First-principles data

crystal & symmetry & case & functional & remark & result & experiment \\
\hline
K6TiMn2F18 & P-3m1 & - & PBE+U & - & volume per atom 18.0 Å³ per atom & - \\
Ga$_{4}$PN$_{3}$ & P$\bar{4}$3m & - & GFN1-xTB (tight binding) & - & Vickers hardness (empirical model) 6.732 GPa; longitudinal acoustic velocity (polycrystalline average) 5.489 km/s; isotropic aggregate V$_{S}$ 3.049 km/s; Debye temperature Θ$_{D}$ from the average sound velocity 407.9 K & - \\
Sn$_{3}$PtTe$_{8}$ & P$\bar{3}$m1 & - & DFT-LDA & - & calculated band gap 0.00 eV & - \\
ordered Mg$_{0.5}$Zn$_{0.5}$O & P3m1 & +3% biaxial (11$\bar{2}$0) strain at constant perpendicular cell length & GGA-PBEsol & - & strain-induced change in total energy 17.55 meV/atom; half-trace of the in-plane stress tensor (compression negative) 7.755 GPa & - \\
LaOI & P4/nmm & - & HSE06@PBE & doubtful & calculated E$_{g}$^dir 5.143 eV & optical gap 4.82 eV (powder, diffuse reflectance edge) \\
SnSiGeO$_{6}$ & P1 & biaxially strained by -1.5% in the (001) plane & GGA-PBE & - & calculated band gap 2.90 eV & - \\
cubic perovskite SrMnO$_{3}$ & - & - & DFT-LDA & not the ground state; doubtful & density of states within about 0.2 eV of the Fermi energy 0.388 states/eV per atom; spin polarisation in the vicinity of the Fermi level 80.59 % & - \\
TiWO5 & Pm & - & GGA-PBEsol & - & mean distance d$_{avg}$ of the 5 nearest atoms from the Ti site 1.935 Å & - \\
Sr$_{3}$HfTiO$_{7}$ & I4mm & - & GGA-PBE & - & volume per atom 14.2 Å³ per atom & - \\
SiSbAsO$_{7}$ & P6$_{3}$ & at 5 GPa & GGA-PBE & - & (V − V$_{0}$)/V$_{0}$ -7.074 % & - \\
Li$_{7}$NbAs$_{4}$ & C2/c & - & PET-OMat-S+D3(BJ) (machine-learned potential) & - & volume per atom 17.5 Å³ per atom & - \\
SnWS$_{5}$ & C2 & - & GGA-PBEsol & - & formation energy from the elements -0.22 eV per atom & - \\
Pb$_{2}$TiSnO$_{6}$ & I4/m & - & GGA-PBE & doubtful & hole conductivity effective mass (directional harmonic mean) 1.022 m0 & - \\
Al$_{2}$Mn & Fm$\bar{3}$m & - & GGA-PBEsol & - & formation energy from the elements 0.15 eV per atom & - \\
Ga$_{3}$PAs$_{2}$ & P3m1 & - & PET-OMat-S (machine-learned potential) & - & formation energy from the elements -0.35 eV per atom & - \\
PdNi$_{3}$Si$_{4}$ & Pm & biaxially strained by -3% in the (001) plane & GFN1-xTB (tight binding) & doubtful: it relaxed to a cell whose proportions differ from the given one's by over 8% & volume per atom 14.2 Å³ per atom & - \\